When unstrained TiS2 (hexagonal, P-3m1) is measured, a = 3.407, c = 5.701 Å and the density is 3.22 g/cm³.
Task: estimate the r2SCAN+rVV10 result for 1T-titanium disulfide (ε_biax = +2% in the (0001) plane).
Answer: lattice constant a 3.480 Å, lattice constant c 5.670 Å, density 3.127 g/cm³, mean distance to the nearest neighbour 2.437 Å, shortest distance from S to its first shell of neighbours 2.437 Å and longest distance from S to its first shell of neighbours 2.437 Å

Task: estimate the GGA-PBEsol result for HfSi3CGe3 (space group Pmm2) (-2% biaxial strain in the (100) plane).
Answer: volume 18.8 Å³/atom

In the lab, HfO2 (phase not stated) shows a smallest direct gap of 5.9 eV.
Task: estimate the GGA-PBEsol result for rutile hafnia.
Answer: theoretical smallest direct gap 3.823 eV

Task: estimate the GGA-PBE result for tetragonal Ge3Si2C (space group I-4m2) (remark: doubtful).
Answer: density of states within about 0.2 eV of the Fermi level 0.033 states/eV per atom

As measured, GaP (P63mc) has a band gap of 2.19 eV (nanostructure, film, 10 K, photoluminescence excitation).
Q: What does vdW-DF2 give for wurtzite gallium phosphide (space group P6_3mc)?
A: The theoretical smallest direct gap is 1.449 eV.

Q: What does PBE+D3(BJ) give for Hf2ZrS6 (space group C2/m) (-1.5% biaxial strain in the (001) plane) (remark: without LO-TO splitting)?
A: The highest zone-center phonon frequency is 334 cm-1.

Q: What does GGA-PBE give for TaGe (space group Fm-3m) (remark: doubtful)?
A: The mean Fermi velocity is 6.109 10⁵ m/s.

Q: What does GGA-PBE give for hexagonal SrScCu10 (space group P6/mmm) (under an applied pressure of 4 GPa)?
A: The lattice constant a is 5.003 Å, the lattice constant c is 8.104 Å, the density is 7.260 g/cm³, the mean distance to the nearest neighbour is 2.540 Å, the shortest distance from Cu to its first shell of neighbours is 2.458 Å and the longest distance from Cu to its first shell of neighbours is 2.518 Å.

Task: estimate the SevenNet-l3i5 (machine-learned potential) result for rhombohedral PdCoNi6 (space group R-3m).
Answer: volume 11.5 Å³/atom

Q: What does r²SCAN give for Pb2HfNbO6 (space group I4mm) (at 5 GPa)?
A: The lattice constant a is 5.759 Å, the lattice constant c is 8.127 Å, the density is 9.632 g/cm³, the mean distance to the nearest neighbour is 2.130 Å and the mean distance from the Nb site to its 6 nearest neighbours is 2.008 Å.

Task: estimate the r2SCAN+D3(BJ) result for Mo2SSe3 (space group P-3m1).
Answer: volume 19.8 Å³/atom

Task: estimate the revPBE result for rhombohedral yttrium orthoferrite (space group R3c).
Answer: net magnetic moment 0.00 μB/atom